Q: What does r2SCAN+SOC give for Ir2Zr2Ca in Fmmm, orthorhombic?
A: The volume is 22 Å^3/atom.

Q: What does PBEsol+D3(BJ) give for AlGa2P3 in P3m1, trigonal (under biaxial strain of +1% in the (0001) plane)?
A: The volume is 20 Å^3/atom.

Q: What does MACE-MPA-0 (machine-learned potential) give for In2NaI3 in Immm, orthorhombic (under biaxial strain of -1.5% in the (010) plane)?
A: The volume is 40 Å^3/atom.

Task: estimate the SevenNet-l3i5 (machine-learned potential) result for Ni2PtIrSi2 in P4mm, tetragonal.
Answer: volume 13 Å^3/atom

Q: What does r2SCAN+D3(BJ) give for C3BrN in P2_1/m, monoclinic?
A: The volume is 19 Å^3/atom.

Q: What does PBEsol give for Al3CuRu2 in P4/mmm, tetragonal?
A: The volume is 13 Å^3/atom.

Task: estimate the optB88-vdW result for ordered CaHf0.5Zr0.5O3 in C2/m, monoclinic.
Answer: volume 13 Å^3/atom

Q: What does PBEsol give for MoMgF6 in R-3, rhombohedral?
A: The volume is 15 Å^3/atom.

Task: estimate the r²SCAN result for magnesium sulphide in P4_2/mnm, tetragonal (pressure: 2 GPa).
Answer: volume 23 Å^3/atom
Experimentally, MgS (Fm-3m) at ambient pressure has a volume of 17.61 Å³/atom (diffraction).

Task: estimate the MS-PBEl result for dinickel boride in I4/mcm, tetragonal (pressure: 6 GPa).
Answer: volume 8 Å^3/atom
Measurements on Ni2B (I4/mcm) at ambient pressure find a volume of 8.82 Å³/atom (diffraction).

Task: estimate the r²SCAN result for ordered MgS0.5Te0.5 in R-3m, rhombohedral.
Answer: volume 22 Å^3/atom

Task: estimate the PBEsol result for La2Pt4ZnAg3 in C222 (+1% biaxial strain in the (100) plane).
Answer: volume 20 Å^3/atom

Task: estimate the PET-MAD-S 1.6 (machine-learned potential) result for HgPb2Se2Te in P-3m1, trigonal.
Answer: volume 29 Å^3/atom

Q: What does r2SCAN+SOC give for CaAg2Ge in R-3m?
A: The volume is 22 Å^3/atom.

Task: estimate the PBEsol result for ordered Cd0.25Hg0.75BiAs in P3m1, trigonal.
Answer: volume 26 Å^3/atom

Q: What does HSE06 give for Ga3BN4 in P-43m, cubic?
A: The volume is 10 Å^3/atom.